DFT results

When cubic GaZnRuIr (space group #216) (-2% isotropic strain within the (110) plane) is calculated with r2SCAN, the cell volume per atom is 13.3 Å³/atom. We ran rMS-RPBEl on tetragonal Ni2MoW (space group #123) and found that its cell volume per atom is 13.0 Å³/atom. We ran HSE06 on AgGa5 (space group I4/mcm) and found that its cell volume per atom is 18.7 Å³/atom. We ran r2SCAN on FeIr2Ga (space group Fm-3m) (at 6 GPa) and found that its cell volume per atom is 13.4 Å³/atom. When orthorhombic ZnPb2Mg2Se5 (space group #44) is calculated with PET-MAD-S 1.6 (machine-learned potential), the cell volume per atom is 30.3 Å³/atom. We ran SevenNet-l3i5 (machine-learned potential) on CdHg3Zn3Te7 (space group R3m) (-1.2% biaxial strain in the (0001) plane) and found that its cell volume per atom is 33.0 Å³/atom. When rhombohedral V2Ti2C3 (space group #160) (+1% isotropic strain within the (0001) plane) is calculated with GFN1-xTB (tight binding), the cell volume per atom is 10.1 Å³/atom. As measured, NiNb5 (Fd-3m) has a volume of 16.44 Å³/atom (diffraction). When tetragonal NiNb5 (space group #123) is calculated with PET-OMat-S (machine-learned potential), the cell volume per atom is 17.1 Å³/atom. As measured, Cs3AlF6 (Fm-3m) has a volume of 20.26 Å³/atom (diffraction). When Cs3AlF6 (space group I4/mmm) is calculated with PBEsol, the cell volume per atom is 19.9 Å³/atom. We ran PBEsol on Ga6PAs5 (space group R3) and found that its cell volume per atom is 22.2 Å³/atom. Experiment gives C28H24N2O4S4 (P-1) at ambient pressure a volume of 10.78 Å³/atom (296 K, diffraction). We ran HSE06+D3(BJ) on C28H24N2O4S4 (space group P-1) (at 2 GPa) and found that its cell volume per atom is 9.1 Å³/atom. When C2GeSi (space group R3m) is calculated with PET-MAD-S 1.6 (machine-learned potential), the cell volume per atom is 11.9 Å³/atom. When trigonal Cd2BaP2 (space group #164) (-1.5% isotropic strain within the (11-20) plane) is calculated with PET-OMAD-S (machine-learned potential), the cell volume per atom is 24.2 Å³/atom. We ran PBEsol on tetragonal Al2CuNiRu2 (space group #99) and found that its cell volume per atom is 12.5 Å³/atom. Measurements on CuNb2O6 (Pbcn) find a volume of 11.26 Å³/atom (diffraction). When monoclinic copper(II) niobate (space group #12) is calculated with PBEsol (remark: not the ground state), the cell volume per atom is 11.9 Å³/atom. We ran OFR2 on monoclinic AlCuNi2 (space group #10) and found that its cell volume per atom is 11.3 Å³/atom.